AlHfNiRu in F4̄3m by SCAN -> N(E) within ~0.2 eV of EF 0.608 states/eV per atom, avg. Fermi velocity vF 4.305 10⁵ m/s
Al₄As₃B₂N₃ in P3m1 by PET-MAD-S 1.6 (machine-learned potential) -> formation enthalpy -0.34 eV per atom
Ag2LiGaF6 in Fm-3m by rev-vdW-DF2 -> calculated bandgap 1.92 eV
Al₃Ga₄P₇ in R3m by HISS -> calculated lowest direct bandgap 3.117 eV, harmonic mean of the directional hole effective masses 0.323 m_0
LaZnAs in P63/mmc by HSE06 hybrid DFT -> calculated bandgap 0.00 eV
antiperovskite AlCLa₃ by DFT (PBEsol) -> formation enthalpy -0.17 eV per atom
Zr3NiO in Cmcm, -0.75% biaxial strain in the (010) plane by r2SCAN meta-GGA -> lowest q = 0 optical phonon frequency ν_opt (minus sign if imaginary) 88.10 cm-1
indium monotelluride in R3m by r2SCAN+D4 -> volume 36.3 Å³ per atom [expt.: InTe (Fm-3m): volume = 29.22 Å³/atom (diffraction)]